PH4I (P4/nmm): theory against experiment

Lattice constant a: calculated: r2SCAN+D3(BJ) 6.257 Å; HSE06+D3 6.33 Å | lab: 6.35 Å (B25); 6.34 Å (tetragonal)
Formation energy: calculated: r2SCAN+D3(BJ) -0.207 eV/atom; r2SCAN+rVV10 -0.143 eV/atom; MACE-MPA-0+D3(BJ) (machine-learned potential) -0.26 eV/atom; vdW-DF-C09 -0.232 eV/atom; rVV10 -0.208 eV/atom | lab: -69 kJ/mol, or -0.119 eV/atom (formation enthalpy, tetragonal, 298 K); -16.7 kcal/mol, or -0.121 eV/atom (formation enthalpy, 298 K); -69.8 kJ/mol, or -0.1206 eV/atom (formation enthalpy, 298 K)
Lattice constant c: calculated: r2SCAN+D3(BJ) 4.625 Å; HSE06+D3 4.622 Å | lab: 4.62 Å
Density: calculated: r2SCAN+rVV10 2.98 g/cm³; HSE06+D3 2.904 g/cm³ | lab: 2.86 g/cm³ (298 K); 2.818 g/cm³ (298 K); 2.9 g/cm³